When Zn at the Pt position (ZnPt) in PtGe2 (#58) (1 in 8) is calculated with HSE12, the density of states N(E) averaged over approximately EF ± 0.4 eV is 0.221 states/eV per atom.

When a neutral Sb vacancy (VSb) in Ga2Au2Sb (#194) (30-atom cell) is calculated with vdW-DF3-opt2, the density of states N(E) averaged over approximately EF ± 0.4 eV is 0.359 states/eV per atom.

We ran HSE06 hybrid DFT on a (100) slab of CaK2Br4 (about 12 Å thick (on the ordered crystal's own axes), with I for the outermost Br) and found that its E_vac − E_CBM is 1.69 eV.

We ran rev-vdW-DF2 on a neutral Sn vacancy (site 1 of 3) in La2Ni3IrSn4 (P-4m2) (30-atom cell) and found that its density of states N(E) averaged over approximately EF ± 0.4 eV is 0.747 states/eV per atom.

We ran PET-MAD-S 1.6 (machine-learned potential) on the (001) surface of Cu2ScSi (#63) (9.5 Å film) and found that its surface energy σ is 1.91 J/m^2.

We ran r2SCAN+SOC on Nb at the vanadium position (Nb_V) (site 1 of 2) in V3CaSb4 (#69) (1 in 12) (remark: doubtful: it includes the strain energy of another functional's geometry) and found that its substitution energy is -0.10 eV.

When W at the Mo position (WMo) in lanarkite-type MoPb2O5 (25% W) is calculated with DFT (PBEsol), the computed maximum bandgap in the neighbourhood of the Fermi energy is 2.722 eV and the computed energy of the lowest unoccupied state relative to the highest occupied state is 2.722 eV. Measurements on undoped MoPb2O5 (C2/m) find a band gap of 4.25 eV (single crystal, optical absorption edge).

We ran HSE06+D3(BJ) on Ta2CSeTe (P3m1) and found that its density of states N(E) averaged over approximately EF ± 0.2 eV is 0.161 states/eV per atom.

When the (11-20) surface of AgLa2Si3 (#187) (8.4 Å film) is calculated with MACE-MPA-0 (machine-learned potential), the surface energy σ is 0.93 J/m^2.

When V substituting for Nb in NbWSi3C5 (P3m1) (1 in 4) is calculated with DFT (PBEsol), the length of lattice vector a is 3.124 angstrom, the c is 13.44 angstrom, the ⟨d⟩ from the doped site to its 4 NNs is 1.967 angstrom and the relative change in volume per atom is -1.083 %.

We ran HSE06 hybrid DFT on Ag at the Cu position (AgCu) (4-fold site) in Al4Cu3PdLa2 (#21) (1 in 9) (remark: doubtful: it includes the strain energy of another functional's geometry) and found that its substitution energy is 0.02 eV.

When Ga at the Al position (GaAl) in Al4Zn3Ba (#123) (1 in 16) is calculated with DFT (PBEsol), the density of states N(E) averaged over approximately EF ± 0.4 eV is 0.348 states/eV per atom.

We ran r2SCAN+D4 on Te substituting for I (3-fold site) in Cs2Li3I5 (C2/m) (10% Te) and found that its computed maximum bandgap in the neighbourhood of the Fermi energy is 3.052 eV and its computed energy of the lowest unoccupied state relative to the highest occupied state is 0.966 eV.

We ran DFT (PBEsol) on FeMo5Co (Amm2) and found that its net magnetization is 0.57 Bohr magnetons per atom.

When the (100) surface of ZrTiSi4 (Pmma) (7.2 Å film) is calculated with HSE06 hybrid DFT, the work function is 4.36 eV.

When Be2GeSiAs4 (I-4) is calculated with r2SCAN meta-GGA, the elastic stiffness constant C33 is 142.6 GPa, the elastic stiffness constant C44 is 73.61 GPa, the Poisson's ratio (Hill) is 0.199, the longitudinal sound velocity vl (polycrystalline) is 6.005 km/s, the shear sound speed (polycrystalline) is 3.681 km/s and the θD from elastic constants is 450.3 K.

We ran r2SCAN meta-GGA on Ga2Sc6N (#225) and found that its length of lattice vector a is 8.775 angstrom.

We ran HSE06 hybrid DFT on Bi at the Ru position (BiRu) in Al3Ru2 (#139) (1 in 10) (remark: doubtful: the average over energy may be far from the value at the Fermi level itself, and can even change the other way) and found that its density of states N(E) averaged over approximately EF ± 0.4 eV is 0.226 states/eV per atom.

We ran HSE06 hybrid DFT on W3Se2Te4 (#156) and found that its computed maximum bandgap in the neighbourhood of the Fermi energy is 0.602 eV and its computed energy of the lowest unoccupied state relative to the highest occupied state is 0.602 eV.

When Co at the Cu position (CoCu) (site 6 of 6) in Cu11Sb3 (#6) (1 in 22) is calculated with r2SCAN meta-GGA, the substitution energy is 0.51 eV.

We ran DFT (PBEsol) on Ga2TiZr2 (#127) and found that its volume per atom is 18.4 Å³ per atom.

We ran PBEsol+DMFT on the (001) surface of Cr2Rh5 (C2/c) (6.7 Å film) and found that its largest persistent d-electron local moment in the paramagnet is 3.946 Bohr magnetons and its max. instantaneous d moment is 4.108 Bohr magnetons.

We ran PBEsol+D3 on SrSbO3 (#12) (remark: doubtful: it includes the strain energy of another functional's geometry) and found that its enthalpy of formation is -2.16 eV per atom.

When the (010) surface of GaPtSc (#62) (4.3 Å film) is calculated with r2SCAN+SOC, the work function is 4.26 eV.

We ran DFT (PBEsol) on Cd at the Tl position (CdTl) in TlCsCl2 (#160) (14.3% Cd) and found that its length of lattice vector a is 4.568 angstrom, its c is 23.62 angstrom, its ⟨d⟩ from the doped site to its 6 NNs is 3.139 angstrom and its relative change in volume per atom is -0.690 %.

When the (110) surface of CuMg4O5 (#139) (4.2 Å film) is calculated with HSEsol (remark: doubtful: this k-mesh is coarse for a metal), the ionization potential is 5.63 eV.

We ran HSE06 hybrid DFT on the (100) surface of Rb2Cs2OAt2 (#139) (11.3 Å film) and found that its average nearest-neighbour interatomic distance is 3.061 angstrom, its slab thickness between the outermost nuclei is 8.912 angstrom and its minimum nearest-neighbour distance is 2.673 angstrom.

When VNa2KO4 (#121) is calculated with DFT (PBEsol), the volume per atom is 14.9 Å³ per atom.

When P substituting for As in Ni7GaAs2 (I4/mmm) (1 in 10) is calculated with SG4, the density of states N(E) averaged over approximately EF ± 0.4 eV is 0.588 states/eV per atom.

We ran DFT (PBEsol) on Se at the S position (SeS) in SnRhS (#2) (1 in 12) and found that its substitution energy is 0.27 eV.

We ran DFT-LDA on the (100) surface of Ca2Ni2Zn (Immm) (4.1 Å film) (remark: doubtful: it includes the strain energy of another functional's geometry) and found that its surface energy σ is 1.13 J/m^2.

When neutral antisite Rh on the P sublattice (RhP) (site 2 of 2) in RhAsP (#1) (36-atom cell, from the pure elements) is calculated with DFT (PBEsol), the defect formation energy is 2.69 eV.